Simulation summary

Pb₂Pd (space group I4/mcm) was studied in r2SCAN+rVV10, where its cell volume per atom equals 23.1 Å3/atom. As measured, it has a volume of 22.95 Å³/atom (diffraction).

Within PET-OMat (a learned potential that was trained on PBE), at its own relaxed structure and not DFT's, AlB2-type B₂Tb is found to have a cell volume per atom of 12.3 Å3/atom. In experiments on it, the volume is 12.20 Å³/atom (diffraction).

CaB₃O₃(OH)₅·4H₂O (space group P2₁/c) was studied in BEEF-vdW, where its unit cell dimension a equals 8.608 Å, its lattice parameter b equals 12.481 Å, its lattice parameter c equals 10.867 Å and its unit-cell angle β equals 114.09 deg.

Nb₄O₁₅Sr₅ (space group P3̄c1) was studied in PBEsol, where its total (electronic + ionic) dielectric constant equals 61.9. In the lab, it shows a static permittivity of 40 (polycrystal, 93% dense, microwave resonator).

Within OFR2, skutterudite As₃Co is found to have a unit cell dimension a of 8.165 Å. Measurements on it find a = 8.208 Å (skutterudite, 298 K).

FeGeH₆O₆ (space group P1) was studied in LAK, where its magnetization M equals 0.14 μB per atom.

C14 Laves phase Fe₂Nb (space group P6₃/mmc) was studied in RPBE, where its spin moment of niobium equals 0.15 μ_B and its spin moment of iron equals 1.83 μ_B.

ErBiW2O9 (space group Pnma) (on the r2SCAN structure) was studied in an optimally tuned hybrid (remark: 4f levels left out), where its theoretical VBM–CBM gap equals 4.73 eV.

Within r2SCANh, K2Sn2S5 (space group C2/c) is found to have a cell volume per atom of 26.7 Å3/atom.

Within r2SCAN+rVV10, corrected for spin-orbit coupling, tetragonal Si₂W (space group I4/mmm) is found to have an E_form of -0.31 eV/atom. When it is measured, the formation enthalpy is -91.8 kJ/mol.

perovskite KO₃Ta (with r2SCAN cell and atomic positions) was studied in r2SCANh, where its theoretical VBM–CBM gap equals 3.41 eV. When it is measured, the band gap is 3.5 eV (powder, diffuse reflectance).

full-Heusler Ni₂SnTi was studied in revPBE+D3, where its unit cell dimension a equals 6.014 Å. When Ni2SnTi (Fm-3m) is measured, a = 6.09 Å (L2_1).

CaO₄W (space group I4₁/a) was studied in HSE06+D3, where its unit cell dimension a equals 5.201 Å and its lattice parameter c equals 11.228 Å. In the lab, it shows a = 5.257, c = 11.372 Å (scheelite).

GaKSe₄Sn (space group I222) (after r2SCAN+rVV10 structural relaxation) was studied in G₀W₀@r2SCAN, where its theoretical VBM–CBM gap equals 3.27 eV. Experiment gives GaKSe4Sn (γ, cubic, Pa-3) a band gap of 2.1 eV.

Ba₃Se₉Ta₂ (space group P2₁/c) was studied in PBE0, where its unit cell dimension a equals 7.405 Å, its lattice parameter b equals 12.546 Å, its lattice parameter c equals 17.809 Å and its unit-cell angle β equals 97.40 deg. Experiment gives it a = 7.358, b = 12.374, c = 17.593 Å (monoclinic Ba3TM2Se9 type, 273 K, single-crystal XRD, on the paper's own axes).

Within r²SCAN, double perovskite AlNbO₆Sr₂ is found to have a total (electronic + ionic) dielectric constant of 25.6. Measurements on AlNbO6Sr2 (Fm-3m) find a static permittivity of 19 (ceramic, at 8.3 GHz, sintered in oxygen).

Pt was studied in PBEsol, where its spin moment of platinum equals 0.00 μ_B.

Within HSE06, CaV2O6 (space group C2/m) (on the r2SCAN structure) is found to have a theoretical VBM–CBM gap of 4.50 eV.

Ag₂KS₃Sb (space group P1̄) was studied in optB86b-vdW, where its unit cell dimension a equals 6.711 Å, its lattice parameter b equals 9.418 Å, its lattice parameter c equals 10.786 Å, its lattice angle α equals 90.10 deg, its unit-cell angle β equals 93.34 deg and its angle between the a and b axes equals 91.09 deg.

nichromite (Cr₂NiO₄) was studied in PBE+D3 (remark: D3 may have made this false), where its unit cell dimension a equals 8.298 Å. In experiments on Cr2NiO4 (Fd-3m), a = 8.316 Å (spinel).

alpha-MnO₄S was studied in HSE06+D3 (remark: D3 may have made this false), where its spin moment of manganese equals 4.24 μ_B. Experimentally, it has an ordered moment of 4.8 μB (for Mn, 4.2 K, neutron powder diffraction).

TbVO4 (space group I41/amd) was studied in revPBE+D3, where its unit cell dimension a equals 7.179 Å and its lattice parameter c equals 6.320 Å. Measurements on it find a = 7.177, c = 6.326 Å (powder).

Within HISS, Ba₂InTe₅Y (space group Cmc2₁) (after r2SCAN+rVV10 structural relaxation) is found to have a theoretical direct band gap of 1.66 eV. In the lab, Ba2InTe5Y (Cmc21) shows a band gap of 1.36 eV (powder, diffuse reflectance).

BrInSb₂Se₄ (space group C2/m) (after r2SCAN+rVV10 structural relaxation) was studied in HSE06, where its theoretical direct band gap equals 1.69 eV. Measurements on it find a band gap of 1.35 eV (UV-vis diffuse reflectance).

Within optB88-vdW, Pd(IO3)2 (space group Pbca) is found to have a unit cell dimension a of 5.792 Å, a lattice parameter b of 6.028 Å and a lattice parameter c of 15.202 Å. Experiment gives it a = 5.839, b = 6.037, c = 15.071 Å (293 K, diffraction, on the paper's own axes).

Within vdW-DF2, orthorhombic Al₂O₁₂W₃ (remark: without LO-TO splitting) is found to have a highest-frequency Γ mode without LO–TO splitting of 997 cm^-1.

Lu5Ge3 (space group P63/mcm) was studied in vdW-DF2, where its cell volume per atom equals 24.6 Å3/atom.

Ba4Ag3Ge20 (space group Pm-3n) was studied in PBE+D3, where its P-wave velocity equals 3.83 km/s, its shear wave velocity equals 1.94 km/s and its Debye temperature θD equals 225 K. Experiment gives it a Debye temperature of 231 K (type-I clathrate, diffraction, powder XRD ADPs).

Within LAK, C₂Ca (space group I4/mmm) is found to have an E_form of -0.12 eV/atom. Experimentally, it has a formation enthalpy of -59.8 kJ/mol (C11, 298 K).

bixbyite Gd₂O₃ (with r2SCAN cell and atomic positions) was studied in HSE06, where its theoretical VBM–CBM gap equals 5.15 eV. In experiments on it, the band gap is 5.3 eV (bixbyite).

Na₂O₃S (space group P3̄) was studied in r2SCANh, where its unit cell dimension a equals 5.436 Å and its lattice parameter c equals 6.040 Å. In the lab, Na2O3S (P-3) shows a = 5.451, c = 6.152 Å (hexagonal).

AsGa was studied in PBE, where its cell volume per atom equals 23.7 Å3/atom. In the lab, AsGa (F-43m) shows a volume of 22.59 Å³/atom (diffraction).